Simulation summary

r2SCAN run on rhombohedral Zr2V2C3N (space group R-3m, No. 166) finished: heat of formation = -0.84 eV/atom
r2SCAN run on tetragonal BaIn2Te4 (space group I422, No. 97) finished: directionally averaged hole effective mass (harmonic mean) = 0.355 m0
rev-vdW-DF2 run on monoclinic VMo2PtSe8 (space group P2/m, No. 10) finished: heat of formation = -0.42 eV/atom
PBEsol run on LuTe (space group P63/mmc) finished: V/N = 26.4 A^3/atom; vs experiment: LuTe (Fm-3m): volume = 26.48 Å³/atom (diffraction)
MACE-MPA-0 (machine-learned potential) run on hexagonal Hf4AlC2As (space group P-6m2, No. 187) finished: elastic stiffness coefficient c44 = 108.5 GPa, ν_VRH = 0.243, polycrystalline P-wave velocity = 5.004 km/s, transverse sound velocity v_t of the polycrystalline aggregate = 2.914 km/s, θ_D from elastic constants = 380.0 K
HSE06 run on brannerite-type ZnV2O6 finished: calculated E_g = 3.63 eV; vs experiment: band gap = 2.09 eV (powder, diffuse reflectance)
r2SCAN run on rhombohedral MgCdSTe (space group R3m, No. 160) finished: V/N = 29.0 A^3/atom
PBEsol run on cubic Mn2CoPb (space group F-43m, No. 216) finished: magnetization M = 1.79 μ_B/atom